DFT results

## SrZnOTe (P63mc), (11-20) surface, 6.2 Å film
HSE06 hybrid DFT results
calculated E_g: 3.25 eV

## BaCu2O4 (I4_1/a), neutral vacancy on the Ba sublattice (V_Ba), 28-atom host supercell
HLE17 results
calculated electronic gap between occupied and empty levels: 0.000 eV

## trisilver arsenate (Ag3AsO4) (P-1), N-on-O substitution (N_O) (2-fold site), 1 in every 16 substituted
SCAN+rVV10 results
remark: doubtful
total magnetization of the cell: 1 μ_B

## CuNi2Ru (P-6m2), (11-20) surface, 3.8 Å thick
DFT (PBEsol) results
net magnetic moment μ: 0.27 μB per atom

## uranous-uranic oxide (U3O8) (P-62m)
HISS results
remark: doubtful
calculated maximum bandgap in the neighbourhood of the Fermi energy: 2.788 eV
lab value: U3O8 (Amm2): band gap 1.89 eV (film, UV-vis spectroscopy)

## Cu3NiPt2 (C2/m), (110) surface, 10.1 Å thick
DFT-LDA results
remark: doubtful: it includes the strain energy of another functional's geometry
γ_surf: 2.54 J/m²

## AlAu2Ca (R-3m), Mg-on-Ca substitution (Mg_Ca), 1 in every 8 substituted
r2SCAN meta-GGA results
substitutional energy: 1.40 eV

## NiAsS (Pca21)
BEEF-vdW results
remark: doubtful: it includes the strain energy of another functional's geometry
E_f: -0.30 eV atom⁻¹

## Mg3Y3Cu2Ga (P-62m)
HSE06 hybrid DFT results
remark: doubtful: it includes the strain energy of another functional's geometry
E_f: -0.30 eV atom⁻¹

## Pd2SnY (P6_3/mmc), neutral Sn-on-Y antisite defect (Sn_Y), 32-atom simulation cell, with respect to the elemental phases
r2SCAN meta-GGA results
defect formation energy: 2.11 eV

## GaRh3Sc2 (P-3m1)
optB88-vdW results
average DOS within approximately ±0.4 eV of the Fermi level: 0.340 states/eV per atom

## Nb6C3N (R3), Ge substituting for C (site 1 of 3), 1 in 12
MS-B86bl results
remark: doubtful: it includes the strain energy of another functional's geometry
substitutional energy: 3.32 eV

## GaAl3P2As2 (Amm2)
vdW-DF3-opt2 results
m_e*: 0.35 m₀

## CoMgRuSi (F-43m)
DFT (PBEsol) results
elastic tensor component C44: 90.84 GPa
Poisson's ratio (Voigt–Reuss–Hill average): 0.291
isotropic aggregate V_P: 6.688 km s⁻¹
shear sound speed (polycrystalline): 3.632 km s⁻¹
Debye temperature from elastic constants: 524.2 K

## cubic double perovskite strontium aluminum niobate, Ga-on-Al substitution (Ga_Al), 1 in every 4 substituted
r2SCAN meta-GGA results
substitutional energy: 3.28 eV

## Pt5Se8Te2 (P-3m1), neutral Se-on-Pt antisite (site 2 of 3), 45-atom cell, from the pure elements
PET-OMAD-S (machine-learned potential) results
remark: doubtful: it includes the strain energy of another functional's geometry
defect formation energy: 1.53 eV